Simulation summary

Q: What does PET-OMat-S (machine-learned potential) give for SnGe5Se2Te4 (No. 8) (+2% uniaxial strain along [001])?
A: The mean atomic volume is 28.2 Å³ per atom.

Q: What does mBJ give for Na2La2Si3O10 (No. 139)?
A: The computed direct gap Eg,dir is 4.194 eV.

Experiment gives SiC (3C, F-43m) a smallest direct gap of 6.0 eV (298 K).
Task: estimate the GFN1-xTB (tight binding) result for wurtzite SiC (started as wurtzite).
Answer: computed direct gap Eg,dir 4.218 eV

Task: estimate the PBE+D3(BJ) result for NbWS2Te2 (No. 156) (-1% uniaxial strain along [1-100]).
Answer: a 3.369 Å, c lattice constant 12.91 Å, mass density 7.750 g/cc, mean NN distance 2.539 Å, minimum first-shell coordination distance d_min of Nb 2.432 Å and largest Nb–ligand distance in the first coordination shell 2.443 Å

Task: estimate the DFT-PBE result for Si2As2O (Cmc21).
Answer: mass density 3.509 g/cc, mean NN distance 1.955 Å, a 10.46 Å, lattice constant b 6.530 Å, c lattice constant 6.152 Å and mean As-site bond distance (CN = 3) 2.391 Å

Q: What does DFT-PBEsol give for In2Ga3AsN4 (No. 1) (remark: doubtful: the gap is so narrow that the bands may be inverted)?
A: The harmonic mean of the directional hole effective masses is 0.077 m_e.

Task: estimate the DFT-PBE result for TiW (No. 123).
Answer: formation energy per atom 0.15 eV/atom

As measured, InP (F-43m) has a volume of 25.03 Å³/atom (diffraction).
Task: estimate the PBE+D3(BJ) result for InP (P-6m2).
Answer: mean atomic volume 21.3 Å³ per atom

Q: What does DFT-r2SCAN give for BaPbHf2O6 (No. 123) (remark: doubtful)?
A: The harmonic mean of the directional hole effective masses is 0.595 m_e.

Task: estimate the DFT-PBEsol result for SrSbP (P4/nmm).
Answer: mean atomic volume 28.1 Å³ per atom

Q: What does r2SCAN+D3(BJ)-ATM give for Rh2O3(III)-type In2O3 (+2.25% shear strain between [100] and [001]) (remark: doubtful)?
A: The harmonic mean of the directional hole effective masses is 2.488 m_e.

Q: What does PBE+D3(BJ) give for TiReS2Se2 (No. 6)?
A: The mean Ti-site bond distance (CN = 6) is 2.472 Å.

Q: What does DFT-PBEsol give for LaYAl2O6 (No. 155) (-1.2% biaxial strain in the (0001) plane)?
A: The E_strained − E_unstrained is 4.768 meV per atom and the direction-averaged in-plane stress σip (positive for tension) is -5.846 GPa.

Q: What does DFT-PBEsol give for Au2AgBi (No. 187) (on the lattice of Au2AgSn)?
A: The mean Bi-site bond distance (CN = 6) is 2.819 Å.

Task: estimate the revPBE result for ordered MgSe0.25Te0.75 (No. 156) (-0.5% biaxial strain in the (0001) plane).
Answer: computed direct gap Eg,dir 2.085 eV

Task: estimate the PET-OMat-S (machine-learned potential) result for NiPdSi2 (No. 4) (remark: without LO-TO splitting).
Answer: highest-frequency Γ mode without LO–TO splitting 328 1/cm

Q: What does DFT-PBE give for CdAuAlS4 (R3m)?
A: The mean atomic volume is 22.1 Å³ per atom.

Task: estimate the DFT-PBEsol result for YBiSbO4Br (No. 139) (+1.5% biaxial strain in the (001) plane, other dimensions held) (remark: without LO-TO splitting).
Answer: highest-frequency Γ mode without LO–TO splitting 541 1/cm

Task: estimate the CHGNet 0.3.0 (machine-learned potential) result for WMo2 (Fmmm) (-1% biaxial strain in the (100) plane).
Answer: E_strained − E_unstrained 2.544 meV per atom and direction-averaged in-plane stress σip (positive for tension) -2.474 GPa

Q: What does PET-OMat-S (machine-learned potential) give for O3-NaVS2 (R-3m) (remark: not the ground state)?
A: The formation energy per atom is -1.03 eV/atom.

Q: What does DFT-r2SCAN give for Ca2PF (No. 164) (remark: doubtful)?
A: The harmonic mean of the directional hole effective masses is 0.564 m_e.

Task: estimate the DFT-PBEsol result for Ag4PdNiSn2 (No. 6).
Answer: mean atomic volume 16.7 Å³ per atom

Q: What does DFT-PBEsol give for KHV2O6 (R3)?
A: The mass density is 3.192 g/cc, the mean NN distance is 1.720 Å, the a is 4.798 Å, the c lattice constant is 18.63 Å and the mean K-site bond distance (CN = 6) is 2.712 Å.

Task: estimate the PET-OMat-S (machine-learned potential) result for ordered Cd0.5Hg0.5S0.5Te0.5 (No. 156) (-2% biaxial strain in the (0001) plane) (remark: without LO-TO splitting).
Answer: highest-frequency Γ mode without LO–TO splitting 245 1/cm